First-principles data

## WN in F-43m
PET-OMAD-S (machine-learned potential) results
formation energy per atom: 0.06 eV atom⁻¹
measured: WN (δ, WC-type, P-6m2): formation enthalpy -24.5 kJ/mol, or -0.127 eV/atom (298 K)

## BiSbTe₃ in R-3m, uniaxially strained by +3% along [1-100]
PBE+D3(BJ) results
computed bandgap energy: 0.00 eV

## PbGeCSi in P3m1, at 1.5 GPa
rev-vdW-DF2 results
V/N: 19.9 Å^3/atom

## ZnHfO₃ in R3c
DFT (PBEsol) results
V/N: 11.5 Å^3/atom

## W₂MoTe₆, 2D form
DFT (PBEsol) results
electron affinity: 3.63 eV

## La₂SSe₂ in P-6m2, -1.2% (10-10) biaxial strain
GW (G₀W₀@PBE) results
computed lowest direct bandgap: 2.468 eV

## ordered SnSSe₀.₅Te₀.₅ in P3m1, sheared by +3.38% between the [11-20] and [1-100] axes
LDA+SOC results
computed bandgap energy: 0.00 eV

## GaAlNAs in Pmm2
DFT (PBE) results
electronic density of states near the Fermi level (within about 0.2 eV): 0.151 states/eV per atom
average electron speed at the Fermi level: 4.595 10⁵ m/s

## RuMoN₂ in R-3m
DFT (PBE) results
V/N: 9.9 Å^3/atom

## PdAgCoIn in P3m1
optB86b-vdW results
magnetic moment per atom: 0.33 μ_B/atom

## Al₃PAs₂ in P3m1
HSE06@PBE results
computed bandgap energy: 2.05 eV

## In in Im-3m
MS2 results
V/N: 25.6 Å^3/atom
measured: In (I4/mmm): volume 26.02 Å³/atom (diffraction)

## Cu₂InScO₄ in P-31m, uniaxially strained by -1.5% along [0001]
DFT (PBE) results
average lateral strain: 0.613 %

## ordered Ta₀.₅Nb₀.₅As in Imm2, +0.8% (100) biaxial strain
DFT (PBEsol) results
energy difference ΔE with respect to the unstrained lattice: 1.594 meV per atom
mean in-plane normal stress in the tension-positive convention: 2.020 GPa

## ordered CaSn₀.₅Ge₀.₅F₄ in P4mm
DFT-LDA results
computed lowest direct bandgap: 3.697 eV

## NbMoSSe₃ in P3m1
GFN1-xTB (tight binding) results
V/N: 18.2 Å^3/atom

## In2Sc3Al3N8 in Pm, on the lattice of In2Ga3Al3N8
DFT (PBE) results
computed bandgap energy: 1.75 eV

## CdZn₂SSe₂ in P3m1, under 1.5 GPa pressure
Stillinger-Weber (force field) results
V/N: 23.0 Å^3/atom

## MgZnGa4N4F4 in F-43m
DFT (PBE) results
remark: doubtful
electronic density of states near the Fermi level (within about 0.4 eV): 0.060 states/eV per atom

## delafossite InAgO2 in R-3m, on the lattice of LuAgO2
DFT (PBE) results
remark: doubtful: the gap is so narrow that the bands may be crossed or inverted
computed lowest direct bandgap: 0.814 eV
measured: unstrained InAgO2 (3-layer polytype, R-3m): smallest direct gap 3.0 eV (powder, diffuse reflectance)

## B19 WIr in Pmma
DFT-LDA results
electronic density of states near the Fermi level (within about 0.2 eV): 0.611 states/eV per atom
average electron speed at the Fermi level: 5.902 10⁵ m/s

## ordered Zr₀.₂₅Ti₀.₇₅O₂ in P1
GFN1-xTB (tight binding) results
remark: doubtful: it relaxed to a cell whose proportions differ from the given one's by over 8%
hole effective mass (harmonic mean over directions): 1.413 m₀

## Pt₃Ir₅Si₈ in Cm, at the lattice parameters of Pt₃Ni₅Si₈
r2SCAN meta-GGA results
computed bandgap energy: 0.00 eV

## AuBiZr₂O₆ in P4/mmm, under 1.5 GPa pressure
DFT-LDA results
V/N: 13.2 Å^3/atom

## TaW in P4/nmm
DFT (PBE) results
computed bandgap energy: 0.00 eV

## Ga2AlAs2Sb in Cm
PET-MAD-S 1.6 (machine-learned potential) results
formation energy per atom: -0.40 eV atom⁻¹

## NiAl₂ in P-3m1
DFT-LDA results
V/N: 13.2 Å^3/atom

## BaCaAl8 in C2/m
DFT (PBE) results
crystal density: 2.892 g cm⁻³
mean nearest-neighbour distance: 2.809 Å
cell parameter a: 6.343 Å
b-axis lattice constant: 11.29 Å
lattice parameter c: 6.309 Å
conventional unit cell angle β: 90.84 °

## Ta₃WC₄ in C2/m, ordering with C2/m symmetry, 46% of pairs unlike
DFT (PBE) results
electronic density of states near the Fermi level (within about 0.4 eV): 0.287 states/eV per atom
energy relative to the C2/c ordering: -1.128 meV per atom

## L10 NiFe in P4/mmm, +1% biaxial strain in the (001) plane
WC results
magnetic moment per atom: 1.64 μ_B/atom
measured: unstrained NiFe (alloy, Fm-3m): saturation moment per atom 1.64 μB (magnetic induction)

## In₂GaAs₃ in Imm2
DFT (PBE) results
V/N: 27.6 Å^3/atom

## NaMn₂InSe₄ in I-42m
optB88-vdW results
formation energy per atom: -0.64 eV atom⁻¹